Calculations on wurtzite CuCl with PW91 yield a volume of 20 Å³/atom. In the lab, CuCl (P63mc) shows a volume of 21.25 Å³/atom (diffraction). With r2SCAN, we obtain for HfZr5N6 (P-6m2) ((10-10) in-plane biaxial strain of +1%) a volume of 12 Å³/atom. Calculations on WReS2Se2 (P-6m2) with rev-vdW-DF2 yield a volume of 19 Å³/atom. Calculations on InAl3O6 (R3) ((0001) in-plane biaxial strain of +2.4%) with PBEsol yield a volume of 10 Å³/atom. Calculations on SrTaP2I (Ima2) with PBEsol yield a volume of 26 Å³/atom. Calculations on RuNiGe2 (P21/m) ((001) in-plane biaxial strain of +2.4%) with LDA yield a volume of 14 Å³/atom. With LDA, we obtain for SbTaS4 (Cm) a volume of 21 Å³/atom. With PBEsol, we obtain for LiAuSb (P4/nmm) ((100) in-plane biaxial strain of -1%) a volume of 22 Å³/atom. Calculations on W2Mo2Se7Te (P3m1) ((0001) in-plane biaxial strain of +3%) with SevenNet-0+D3(BJ) (machine-learned potential) yield a volume of 21 Å³/atom. With PBEsol, we obtain for Sr2ZrPbO6 (Fm-3m) a volume of 15 Å³/atom. Calculations on MnNi6Al (P4/mmm) with PET-OMat-S (machine-learned potential) yield a volume of 11 Å³/atom. Calculations on ZnB4Ge (Pmmm) with PET-OMat-S (machine-learned potential) yield a volume of 10 Å³/atom.